Simulation summary

| Compound | Space group | Case | experiment | Theory | Remark | Result |
|---|---|---|---|---|---|---|
| MnGe | P6/mmm | spins alternating (0001) planes | MnGe (P213): band gap 0 eV (a metal, no gap) | HSE | - | calculated band gap 0.00 eV |
| NbFeAs | No. 189 | - | - | r²SCAN | not the ground state; doubtful: it relaxed to a cell whose proportions differ from the given one's by over 8% | transverse speed of sound in a polycrystal 3.039 km/s; elastic Debye temperature 414.8 K |
| CdScAu | No. 189 | - | - | PET-OMat-S (machine-learned potential) | - | elastic constant C44 41.90 GPa; Poisson's ratio (Hill average) 0.335; longitudinal speed of sound in a polycrystal 3.706 km/s; transverse speed of sound in a polycrystal 1.847 km/s; elastic Debye temperature 225.1 K |
| YCl3 | No. 59 | - | - | HSE | - | calculated smallest direct gap 5.341 eV |
| PdS2Br6 | No. 2 | - | - | rev-vdW-DF2 | - | calculated band gap 1.08 eV |
| CsAgCdSe2 | No. 119 | - | - | WC | - | calculated band gap 0.67 eV |
| Mg2LaTaO6 | No. 146 | - | - | GGA-PBEsol | - | static dielectric constant 18.3 |
| Na4K2I5Cl | No. 12 | - | - | DSH | - | calculated band gap 5.88 eV |